Simulation summary

Crystal  Symmetry  System  Functional  Remark  Result  observed
AgCd2AlTe4  Amm2  Fe substituting for Cd (site 2 of 2), 25% Fe  r2SCAN meta-GGA  -  total magnetization of the cell 4 μ_B; highest spin magnetic moment among all atomic sites 3.389 μ_B  -
Ni2SiGe  Pmc21, no. 26  (010) facet, t_film = 11.3 Å  DFT (PBE)  -  density of states N(E) averaged over approximately EF ± 0.2 eV 0.488 states/eV per atom  -
carborundum  Pmma, no. 51  -  r2SCAN+rVV10  -  density of states N(E) averaged over approximately EF ± 0.2 eV 0.126 states/eV per atom  -
FeB-type hafnium monosilicide  -  neutral vacant hafnium site, 32-site supercell, μ_Hf at the Hf-rich limit  SevenNet-l3i5 (machine-learned potential)  -  defect formation enthalpy ΔHf 3.5 eV  -
HgMgS2  P3m1, no. 156  -  HSEsol  -  calculated width of the largest electronic gap close to EF 1.658 eV; calculated energy separation between the highest filled and lowest empty states 1.658 eV  -
Fe4CoPt2Ni  Amm2, no. 38  -  PET-OMat-S (machine-learned potential)  -  bulk modulus 297 GPa  -
Th2SeS5  Pm, no. 6  2D form, 2-layer slab  r2SCAN+D3(BJ)  -  cleavage energy Ecl 0.3 J m⁻²  -
HfZr3  P63/mmc, no. 194  tungsten replacing hafnium, on 1 of 6 sublattice sites  PET-OMat-S (machine-learned potential)  -  substitutional energy 1.5 eV  -
zinc-blende SiGe  -  (110) facet, 7.9 Å thick hydrogen-passivated film  HSE06 hybrid DFT  -  electron affinity χ 3.1 eV  -
Hf4SSe6Te  Pm  Br substituting for Se (site 4 of 6), 1 in 12  optB88-vdW  doubtful: it includes the strain energy of another functional's geometry  substitutional energy -0.2 eV  -
SnGe2Si3N8  Pm, no. 6  -  HSEsol  -  calculated width of the largest electronic gap close to EF 4.017 eV; calculated energy separation between the highest filled and lowest empty states 4.017 eV  -
Pd2Al3  C2/m, no. 12  gold replacing palladium, (11-20)-oriented, in-plane biaxial strain of -1.5%, 1 of 12 sites doped  DFT (PBEsol)  -  cell length a 7.166 Å; lattice parameter b 4.263 Å; lattice constant c 5.086 Å; average distance from the dopant site to its 11 nearest neighbors 2.710 Å; relative change in volume per atom 0.423 %  -
2H-tungsten telluride  P63/mmc, no. 194  antimony replacing tellurium, on 1 of 16 sublattice sites  SevenNet-0 (machine-learned potential)  doubtful: it includes the strain energy of another functional's geometry  substitutional energy 0.5 eV  -
gallium(III) phosphide  -  sulfur replacing phosphorus, on 1 of 16 sublattice sites  BLYP  doubtful: it includes the strain energy of another functional's geometry  substitutional energy 0.7 eV  -
Sn4S5Se3  Pm, no. 6  -  HSE06@PBE  -  calculated width of the largest electronic gap close to EF 1.068 eV; calculated energy separation between the highest filled and lowest empty states 1.068 eV  SnS1.25Se0.75 (alloy, P-3m1): optical gap 1.71 eV (300 K, piezoreflectance)
Ti4AlC2As  P-6m2, no. 187  -  DFT-LDA  -  density of states N(E) averaged over approximately EF ± 0.4 eV 0.506 states/eV per atom  -